First-principles data

At the HSE06@PBE level, Hf2SSe3 (space group P-3m1) shows a calculated band gap of 1.03 eV. Measurements on Hf2SSe3 (alloy, P-3m1) find a band gap of 1.35 eV (300 K, optical absorption edge).
According to HSE06, a sheet of LuCl3 has a calculated band gap of 6.86 eV.
At the optB88-vdW level, Sn₄S₃Se₄Te (space group P3m1) (in the W₄S₃Se₄Te lattice) shows a calculated band gap of 0.00 eV.
At the GGA-PBE level, SnZrSe₄ (space group P2/m) (-1.5% biaxial strain parallel to (100)) shows a calculated band gap of 0.00 eV.
At the PBE+D4 level, hcp metallic silver shows a calculated band gap of 0.00 eV. Measurements on Ag (Fm-3m) find a band gap of 0 eV (a metal, no gap).
According to HSE06@PBE, HfLi₈O₆ (space group R-3) (+2% (0001) biaxial strain, out-of-plane dimension fixed) has a calculated band gap of 6.82 eV.
At the HSE06 level, ZnCdTe₂ (space group P-4m2) shows a calculated band gap of 1.55 eV.
At the HSE06 level, Y₂F₃Cl₃ (space group P-6m2) shows a calculated band gap of 5.70 eV.
According to r²SCAN+SOC, zinc-blende InP (space group F-43m) (+1% biaxial strain in the (001) plane) has a calculated band gap of 0.75 eV. Experimentally, unstrained InP (sphalerite, F-43m) has a band gap of 1.35 eV (at Γ).
According to B3LYP, Gd₂O₃ (gadolinium sesquioxide) (space group P-3m1) (in the La₂O₃ lattice) has a calculated band gap of 5.18 eV. When unstrained Gd2O3 (Ia-3) is measured, the band gap is 5.3 eV (approximate).
At the GGA-PBE level, CdMgTe₂ (space group P-4m2) ([001] axis strained uniaxially by -1.6%) shows a calculated band gap of 1.38 eV.
According to HSE06, ZrLaKO₄ (space group P4/nmm) has a calculated band gap of 5.13 eV.
At the GGA-PBE level, CoVSi (space group Pnma) (-2% biaxial strain parallel to (100)) shows a calculated band gap of 0.00 eV.
At the r²SCAN level, WSeO₆ (space group Pmma) shows a calculated band gap of 0.00 eV.
At the GLLB-SC level, HfZrSe4 (space group P21/m) (-3% uniaxial strain along [100], other dimensions held) shows a calculated band gap of 1.32 eV.
At the HSE06@PBE level, PbCs₂O₃ (space group Cmc2₁) shows a calculated band gap of 2.95 eV.
According to rVV10, Zr₂SrBaO₆ (space group P4/mmm) (-0.75% biaxial strain parallel to (001)) has a calculated band gap of 3.25 eV.
According to HSE06@PBE, PbZrBa₂O₆ (space group P4/mmm) has a calculated band gap of 3.24 eV.
According to LAK, PdCoSi₂ (space group P2₁) (+0.5% biaxial strain parallel to (001)) has a calculated band gap of 0.00 eV.
According to optB88-vdW, Sn₄SiGe₃ (space group Cm) (-3% biaxial strain parallel to (001)) has a calculated band gap of 0.00 eV.
At the GGA-PBEsol level, B11 AgTi ([100] axis strained uniaxially by -1.5%) shows a calculated band gap of 0.00 eV.
At the GGA-PBEsol level, PbZr₂SiO₈ (space group I-4m2) shows a calculated band gap of 2.13 eV.
According to HSE06@PBE, orthorhombic plumbous chloride (+3.6% biaxial strain parallel to (010)) (remark: doubtful: the k-points may have missed a band edge, or a crossing of bands) has a calculated band gap of 4.84 eV. In the lab, unstrained PbCl2 (orthorhombic, Pnma) shows a band gap of 4.86 eV (5 K, from n=1 and n=2 excitons, assumed hydrogenic, exciton series).
At the LDA level, GaBPSb (space group P3m1) (+0.8% biaxial strain in the (10-10) plane) shows a calculated band gap of 0.42 eV.